Compound; Symmetry; Case; observed; Theory; Remark; Result
cesium hexachlorocerate(IV) (Cs₂CeCl₆); P3̄m1; -; volume 32.48 Å³/atom (diffraction); PBEsol+D3(BJ); -; average volume per atom 29.5 A^3/atom
HfCr₄Al₃; P4/mmm; -; -; rVV10; -; average volume per atom 14.9 A^3/atom
Cu₂HgSiSeTe₃; Cm; +3% biaxial strain in the (100) plane; -; r2SCAN meta-GGA; -; "strain energy E_s 15.97 meV atom⁻¹; ⟨σ_∥⟩ (tension positive) 3.142 GPa"
ditungsten boride (W₂B); I4/mcm; at 6 GPa; -; HISS+SOC; -; D(E) averaged from about 0.2 eV below to about 0.2 eV above E_F 0.375 states/eV per atom
MgBe7S5Se3; P3m1; -; -; HSE06 hybrid DFT; -; effective mass of electrons 0.50 m_e
CuBSeS; P4̄; -; -; r2SCAN meta-GGA; -; formation energy -0.31 eV/atom
PbCdSe₂; P3m1; at 4 GPa; -; r2SCAN meta-GGA; -; orientationally averaged effective hole mass (harmonic average) 0.840 m_e
tetragonal perovskite potassium manganese fluoride; I4/mcm; +3% uniaxial strain along [001]; unstrained KMnF3 (Pm-3m): volume 14.70 Å³/atom (298 K, diffraction); PET-OMat-S+D3(BJ) (machine-learned potential); not the ground state; average volume per atom 15.2 A^3/atom
SrGaP₂O₈; C2/m; -; -; DFT-LDA; -; D(E) averaged from about 0.4 eV below to about 0.4 eV above E_F 0.634 states/eV per atom
L10 NiFe; P4/mmm; -; Fe0.5Ni0.5 (alloy, Fm-3m): ordered moment 2.6 μB (for Fe, neutron diffraction and magnetometry); GGA-PBEsol; -; "D(E) averaged from about 0.2 eV below to about 0.2 eV above E_F 0.636 states/eV per atom; average band velocity magnitude at E_F 4.494 10⁵ m/s; spin polarization near the Fermi level -29.70 %; largest on-site spin moment 2.523 μB"
ordered Zr₀.₇₅Ti₀.₂₅O₂; I4̄2m; +0.8% biaxial strain in the (001) plane; -; PET-MAD-S 1.6 (machine-learned potential); -; average volume per atom 11.2 A^3/atom
HfSnTe₄; P3̄m1; at 4 GPa; -; rev-vdW-DF2; -; average volume per atom 28.1 A^3/atom
CsKCa₂Sb₂; P4mm; on the lattice of CsKCa2Bi2; -; HSE06+BSE; -; 50th-percentile optical transition energy 3.022 eV
ordered Sn₀.₂Ge₀.₄Si₀.₄; Imm2; +1.5% uniaxial strain along [100]; -; GFN1-xTB (tight binding); -; "strain energy E_s 1.415 meV atom⁻¹; applied uniaxial stress (σ > 0 for tension) 1.167 GPa"
Cs3PbSb3; Cm; -; -; MACE-MPA-0 (machine-learned potential); -; formation energy -0.37 eV/atom
Sb₃S₃O₂; I4/mmm; -; -; rev-vdW-DF2; -; average volume per atom 19.1 A^3/atom
MgMoN₂; R3̄m; -; -; SevenNet-0 (machine-learned potential); -; formation energy -0.79 eV/atom
MgIrRhAl; F4̄3m; +1% biaxial strain in the (001) plane; -; PBEsol+DMFT; -; "largest paramagnetic-state d-shell local moment at long times 0.017 μB; largest instantaneous d-electron local moment 1.079 μB; quasiparticle mass renormalization 1.040"
Cd₂BeS₂Se; Imm2; -; -; GGA-PBEsol; -; "lowest zone-center optical phonon frequency (negative if imaginary) 53.93 cm-1; ⟨ε_∞⟩ 6.413; mean long-wavelength refractive index 2.533"
CaTlSn₄; Immm; -; -; r2SCAN meta-GGA; -; D(E) averaged from about 0.2 eV below to about 0.2 eV above E_F 0.451 states/eV per atom
Pb₄SnSe₃Te₂; R3m; +1.5% biaxial strain in the (11-20) plane; -; PET-OMat-S (machine-learned potential); -; average volume per atom 32.3 A^3/atom
C₁₇H₁₀N₅O₈Se₄; P1̄; on the lattice of C17H10N5O8S4; -; DD-r2SCANH; doubtful: the k-mesh, or the interpolation on it, may be too coarse; theoretical band-gap energy 1.57 eV
B3 beryllium telluride; -; -2.4% uniaxial strain along [110]; unstrained BeTe (F-43m): band gap 2.8 eV (indirect); WC; -; theoretical band-gap energy 1.63 eV
Co₃GaAl₂In; C2/m; -3% biaxial strain in the (001) plane; -; GGA-PBEsol; -; average volume per atom 13.2 A^3/atom
Fr4AgBr3; Cmmm; -; -; GGA-PBEsol; -; Im(ñ) at 193 nm 0.590
La₂Ir₃CuGa₄; P4̄m2; -1% biaxial strain in the (110) plane; -; optPBE-vdW; -; D(E) averaged from about 0.2 eV below to about 0.2 eV above E_F 0.715 states/eV per atom
L1₂-ordered Pt₃Ag; -; -; -; SCAN; -; average band velocity magnitude at E_F 4.200 10⁵ m/s
Hf3CrN4; R-3m; -; -; SCAN+rVV10; doubtful: it includes the strain energy of another functional's geometry; formation energy -1.71 eV/atom
Ti₃Rh₆SnPb₂; Immm; -; -; HSE06 hybrid DFT; -; D(E) averaged from about 0.4 eV below to about 0.4 eV above E_F 0.271 states/eV per atom
In₂GaAs₃; C2/m; +1% biaxial strain in the (001) plane; -; vdW-DF-cx; -; D(E) averaged from about 0.4 eV below to about 0.4 eV above E_F 0.318 states/eV per atom
ZnSnSSe; P6₃mc; -1% biaxial strain in the (0001) plane; -; MS-PBEl; -; effective mass of electrons 0.46 m_e
Zr₃NbAl₂C₂; P3m1; -; -; MACE-MPA-0 (machine-learned potential); -; "G_VRH 81.85 GPa; E_Hill 204.8 GPa; elastic stiffness coefficient c11 237.3 GPa; elastic stiffness coefficient c12 84.50 GPa; elastic stiffness coefficient c13 84.91 GPa; elastic stiffness coefficient c33 250.5 GPa"